{"formula": "ScSnSbTe4", "case": "free-standing 2D crystal", "xc": "PBEsol+SOC", "remark": "doubtful", "ionization potential (IP) [eV]": 5.5}
{"formula": "4H-germanium", "sg": "P63/mmc", "case": "(0001)-plane biaxial strain: +1%", "xc": "GGA-PBEsol", "total energy per atom referenced to zero strain [meV/atom]": 2.244, "average in-plane stress (tensile positive) [GPa]": 1.470}
{"formula": "TiBi2MgO6", "sg": "R-3", "case": "(0001)-plane biaxial strain: -1.5%", "xc": "GGA-PBEsol", "computed direct band gap [eV]": 2.443}
{"formula": "hcp iridium", "sg": "P63/mmc", "case": "(0001)-plane biaxial strain: -2%", "xc": "r²SCAN", "remark": "doubtful", "average vF [10⁵ m/s]": 5.848}
{"formula": "Sn2Ge3SiN8", "sg": "C2/m", "xc": "MACE-MPA-0 (machine-learned potential)", "remark": "without LO-TO splitting", "top zone-centre optical mode [cm^-1]": 740}
{"formula": "α-B2O3", "sg": "P3121", "experimental value": "volume 9.05 Å³/atom (diffraction)", "xc": "GGA-PBEsol", "mean atomic volume [Å³/atom]": 9}
{"formula": "ZnMgO2", "sg": "P3m1", "xc": "GGA-PBEsol", "total-energy difference E − E_Cm [meV/atom]": -1.08}
{"formula": "MoTaSe4", "sg": "P-6m2", "xc": "PBE+D3(BJ)", "mean atomic volume [Å³/atom]": 20}
{"formula": "ZrGeTe4", "sg": "Cmc21", "case": "-2.4% uniaxial strain along [001]", "experimental value": "unstrained ZrGeTe4 (Cmc21): volume 29.04 Å³/atom (150 K, diffraction)", "xc": "r²SCAN+D3(BJ)", "mean atomic volume [Å³/atom]": 30}
{"formula": "TaSbO5", "sg": "I4mm", "xc": "LDA", "remark": "doubtful", "electron band mass [m₀]": 0.99}
{"formula": "Ir3RhO8", "sg": "Cmmm", "case": "(001)-plane biaxial strain: -1%", "xc": "vdW-DF", "mean atomic volume [Å³/atom]": 11}
{"formula": "cadmium tin nitride", "sg": "R3m", "xc": "PET-MAD-S 1.6 (machine-learned potential)", "elastic constant C44 [GPa]": 35.67, "polycrystalline Poisson's ratio ν (Hill average)": 0.342, "isotropic aggregate VP [km s⁻¹]": 5.014, "transverse acoustic velocity vT in polycrystalline form [km s⁻¹]": 2.459, "θD from the mean sound velocity [K]": 327.8}
{"formula": "CaO3", "sg": "Pmm2", "xc": "SevenNet-0 (machine-learned potential)", "remark": "doubtful: it relaxed to a cell whose proportions differ from the given one's by over 8%", "formation energy from the elements [eV per atom]": -0.9}
{"formula": "Ti3SrBa2O9", "sg": "Cmmm", "case": "(001)-plane biaxial strain: +2%", "xc": "GGA-PBEsol", "electron band mass [m₀]": 0.58}
{"formula": "K2PdC2", "sg": "P-3m1", "case": "-2.25% biaxial strain in the (10-10) plane, other dimensions held", "xc": "GGA-PBEsol", "remark": "doubtful", "static relative permittivity": 12}
{"formula": "Mg3ZnO4", "sg": "P-43m", "case": "-1.5% biaxial strain in the (001) plane, other dimensions held", "xc": "GGA-PBE", "mean distance to the closest neighbouring atom [Å]": 1.972, "shortest O–neighbor distance in the first coordination shell [Å]": 1.968, "d_max from O to its first coordination shell [Å]": 1.999}
{"formula": "PbGe3Se3Te", "sg": "P4/mmm", "xc": "MACE-MPA-0 (machine-learned potential)", "remark": "without LO-TO splitting", "top zone-centre optical mode [cm^-1]": 149}
{"formula": "Au3AgO2", "sg": "R-3m", "xc": "PBE0", "computed direct band gap [eV]": 2.808}
{"formula": "TiCo6SiGe5", "sg": "P6mm", "xc": "MACE-MPA-0 (machine-learned potential)", "B0 [GPa]": 191}
{"formula": "Y2In3Al2N7", "sg": "R3m", "xc": "GGA-PBEsol", "density ρ [g/cc]": 6.738, "mean distance to the closest neighbouring atom [Å]": 2.262, "unit cell dimension a [Å]": 3.243, "unit-cell edge length c [Å]": 54.73, "⟨d⟩ from the In site to its 6 NNs [Å]": 2.317}
{"formula": "chalcopyrite cadmium germanium arsenide", "sg": "I-42d", "experimental value": "a = 5.94 Å (chalcopyrite), density 5.6 g/cm³ (chalcopyrite, 298 K, crystalline)", "xc": "r²SCAN", "unit cell dimension a [Å]": 5.984, "unit-cell edge length c [Å]": 11.30, "density ρ [g/cc]": 5.494, "mean distance to the closest neighbouring atom [Å]": 2.498, "shortest As–neighbor distance in the first coordination shell [Å]": 2.447, "d_max from As to its first coordination shell [Å]": 2.649}
{"formula": "Cr2PBr2I", "sg": "Pmm2", "xc": "LDA", "density of states N(E) averaged over approximately EF ± 0.2 eV [states/eV per atom]": 0.331, "spin polarization around the Fermi energy [%]": 98.89, "maximum atom-resolved spin moment [μB]": 3.005}
{"formula": "δ-molybdenum mononitride", "sg": "P63mc", "case": "(0001)-plane biaxial strain: +1%", "xc": "GGA-PBE", "remark": "doubtful: the average over energy may be far from the value at the Fermi level itself, and can even change the other way", "density of states N(E) averaged over approximately EF ± 0.4 eV [states/eV per atom]": 0.400}
{"formula": "HgPbSSe", "sg": "P3m1", "xc": "HSE06@PBE", "computed band-gap energy [eV]": 1.0}